Within DFT (r2SCAN), La2NiAg in R3m is found to have a theoretical bandgap energy of 0.0 eV.
RbLaIn₂Cl₆ in R3 (-0.8% biaxial strain in the (10-10) plane) was studied in DFT (PBEsol), where its theoretical bandgap energy equals 3.1 eV.
Within hybrid DFT (HSE06), Rb₂SrOsO₆ in Fm-3m (on the lattice of K2SrOsO6) is found to have a theoretical bandgap energy of 2.1 eV.
CuI in Cmme was studied in TASK, where its theoretical bandgap energy equals 2.4 eV. In the lab, CuI (F-43m) shows a band gap of 2.94 eV (300 K, direct).
strontium peroxide (SrO₂) in Immm (on the lattice of CaO2) was studied in hybrid DFT (HSE06), where its theoretical bandgap energy equals 4.5 eV.
Sc₉NiPd₂ in Immm was studied in DFT (PBEsol), where its theoretical bandgap energy equals 0.0 eV.
Within hybrid DFT (HSE06), AgCu2InSe4 in I-42m (on the lattice of AgCd2InSe4) is found to have a theoretical bandgap energy of 0.0 eV.
Within rVV10, TiMo2Se6 in P3m1 (-1.5% biaxial strain in the (0001) plane, other dimensions held) is found to have a theoretical bandgap energy of 0.0 eV.
Within GLLB-SC, Sn₃SeS₅ in P3m1 (+0.75% biaxial strain in the (0001) plane) is found to have a theoretical bandgap energy of 1.8 eV.
Na₂PbCdCl₆ in R3 (+1% uniaxial strain along [1-100]) was studied in evGW0@PBEsol, where its theoretical bandgap energy equals 5.6 eV.
Within hybrid DFT (HSE06), LuAuO₂ in P6₃/mmc is found to have a theoretical bandgap energy of 3.6 eV.
ordered Ge₀.₅Si₀.₅O₂ in Cmmm (+1.6% biaxial strain in the (010) plane) was studied in hybrid DFT (HSE06), where its theoretical bandgap energy equals 4.8 eV.
Within DFT (r2SCAN), CrRu₅ in Cmmm is found to have a theoretical bandgap energy of 0.0 eV.
Within PBEsol+D3(BJ), CaIrO3-type magnesium metasilicate is found to have a theoretical bandgap energy of 5.1 eV. As measured, MgSiO3 (enstatite, Pbca) has a band gap of 8.8 eV (300 K, normal-incidence specular reflectance).
Ga₅AlAs₄Sb₂ in Pmm2 was studied in SCAN0, where its theoretical bandgap energy equals 1.5 eV.
In₃AlP₃As in Amm2 was studied in DFT (PBEsol), where its theoretical bandgap energy equals 0.9 eV.
Fr₂KTl₃Cl₆ in Amm2 was studied in DFT (PBEsol), where its theoretical bandgap energy equals 2.9 eV.
Within hybrid DFT (HSE06), Ag₂HgSnS₃Se in Cm (+1% uniaxial strain along [010]) is found to have a theoretical bandgap energy of 0.9 eV.
ZnAu₂Al in P6₃/mmc was studied in DFT (PBEsol), where its theoretical bandgap energy equals 0.0 eV.
Within GW (G0W0@HSE06), MgIn₂SnAs₄ in I-42m (+1.5% biaxial strain in the (001) plane, other dimensions held) is found to have a theoretical bandgap energy of 0.8 eV.
CdZn₄S₄Se in R3m was studied in DFT (r2SCAN), where its theoretical bandgap energy equals 1.3 eV.
Zr5Pt3 in P-4m2 was studied in hybrid DFT (HSE06), where its theoretical bandgap energy equals 0.0 eV. When Zr5Pt3 (P63/mcm) is measured, the band gap is 0 eV (a metal, no gap).
Within r2SCAN+SOC, La₃Se₂SF₃ in R32 (on the lattice of Y3Se2SF3) is found to have a theoretical bandgap energy of 1.3 eV.
Within PBEsol+DMFT, Fe3Si in Fm-3m is found to have a theoretical bandgap energy of 0.0 eV. Experiment gives it a band gap of 0 eV (metallic, no gap).